DFT results

Bi3SbSe3Te3 (space group Cm) | PET-MAD-S 1.6+D3(BJ) (machine-learned potential) | atomic volume: 31.4 Å³/atom
ZnMg (space group Pmmn), (100) surface, film 7.8 angstroms in thickness | DFT (PBE) (remark: doubtful) | density of states N(E) averaged over approximately E_F ± 0.2 eV: 0.408 states/eV per atom
lautite (CuAsS) (space group Pnma), (100) surface, 11.3 Å film | DFT (LDA) | CBM depth below vacuum: 4.37 eV
Zn5S3SeTe (space group Imm2), (100) surface, film 5.9 angstroms in thickness | DFT (LDA) | CBM depth below vacuum: 3.86 eV
GeAs, two-dimensional crystal | revPBE | CBM depth below vacuum: 3.71 eV
CoCuBaAs2 (space group I-4m2) | DFT (PBE) | formation enthalpy: -0.50 eV atom⁻¹
cubic VC, neutral O_i, 32-atom supercell | DFT (PBE) | density of states N(E) averaged over approximately E_F ± 0.4 eV: 0.464 states/eV per atom
GeP (space group C2/m) | DFT (LDA) | harmonic average of the effective mass of holes over crystal directions: 0.168 m₀
vacancy-ordered double perovskite PdRb2Cl6 (space group Fm-3m), (111) surface, film 5.7 angstroms in thickness | SCAN (remark: doubtful: it includes the strain energy of another functional's geometry) | specific surface energy: 0.11 J m⁻²
AlInO3 (space group R3c), (11-20) surface, film 10.4 angstroms in thickness | HSE06@PBE | calculated bandgap: 3.25 eV
SiTiN2 (space group R-3m), (11-20) surface, film 5.6 angstroms in thickness | DFT (PBE) | calculated bandgap: 0.00 eV
CdO, (110) film, about 9 Å thick, with Ni for the outermost Cd | DFT (PBEsol) | largest atomic spin magnetic moment: 0.671 μ_B
2H-MoTe2 | SCAN (remark: doubtful: it includes the strain energy of another functional's geometry) | formation enthalpy: -0.28 eV atom⁻¹; vs experiment: MoTe2 (P21/m): formation enthalpy -84 kJ/mol (powder, 298.15 K, quoted from O'Hare and Hope)
Cr3B4 (space group Immm), (100) surface, 4.4 Å film | DFT (LDA) (remark: doubtful) | work function φ: 4.72 eV; vs experiment: Cr3B4 (Immm): work function 3.14 eV (298 K)
CuCrAsBr (space group R3m), (11-20) surface, 7.4 Å film | DFT (PBE) | specific surface energy: 0.07 J m⁻²
Sn2Mg4SiGeN8 (space group P1) | PET-OMat-S+D3(BJ) (machine-learned potential) | atomic volume: 12.6 Å³/atom
SnGe13Si2 (space group P3m1) | DFT (r2SCAN) | calculated gap between the highest occupied and lowest unoccupied levels: 0.035 eV
Sb2SSeTe (space group R3m) | r²SCAN+rVV10 | electron effective mass: 0.12 m₀
α-cristobalite GeO2 (space group P41212), (001) surface, 9.0 Å film | DFT (r2SCAN) | ionization potential (IP): 8.34 eV
SnGeSe2 (space group Pmc2_1), two-dimensional crystal, 1-layer | PET-OMat-S (machine-learned potential) (remark: doubtful: it includes the strain energy of another functional's geometry) | formation enthalpy: -0.30 eV atom⁻¹
wurtzite MgO (space group P6_3mc), (11-20) surface, film 16.5 angstroms in thickness | DFT (LDA) | ionization potential (IP): 6.00 eV; vs experiment: MgO (Fm-3m): ionisation energy 6.7 eV (MIES)
ReHfSi (space group P-62m), (10-10) surface, film 6.0 angstroms in thickness | DFT (r2SCAN) | specific surface energy: 2.98 J m⁻²
Ba4S3O (space group Pm-3m) | MACE-MPA-0 (machine-learned potential) | formation enthalpy: -2.09 eV atom⁻¹
SnRb2F6 (space group P-3m1), (10-10) surface, film 10.7 angstroms in thickness | hybrid DFT (HSE06) | calculated bandgap: 7.57 eV
In3AlSb3N (space group R3m) | MACE-MPA-0 (machine-learned potential) | formation enthalpy: -0.04 eV atom⁻¹
AlGaN2 (space group P3m1), C_N (site 5 of 6), with 16.7% carbon | r²SCAN+D3(BJ) | calculated gap between the highest occupied and lowest unoccupied levels: 0.000 eV
InScN2 (space group P4/mmm), (110) surface, film 6.9 angstroms in thickness | hybrid DFT (HSE06) | ionization potential (IP): 4.11 eV
MnP-type PtGe, (001) surface, film 9.2 angstroms in thickness | DFT (PBE) | average nearest-neighbour interatomic distance: 2.510 angstrom | slab thickness between the outermost nuclei: 8.425 angstrom | shortest nearest-neighbor distance: 2.473 angstrom
KMnP (space group P4/nmm), (100) surface, 3.8 Å film | DFT (PBE) (remark: not the ground state) | magnetic moment per atom: 1.08 μB per atom
CdAs2O6 (space group P-31m) | DFT (PBEsol) | atomic volume: 11.3 Å³/atom; vs experiment: volume 10.91 Å³/atom (293 K, diffraction)
zinc-blende GaBi (space group F-43m), Sn substituting for Bi, 1 in 16 | r²SCAN+SOC | density of states N(E) averaged over approximately E_F ± 0.4 eV: 0.109 states/eV per atom
Ge5Si (space group R3), In substituting for Si (site 2 of 2), 1 in 4 | PET-OMAD-S (machine-learned potential) | substitution energy: 0.54 eV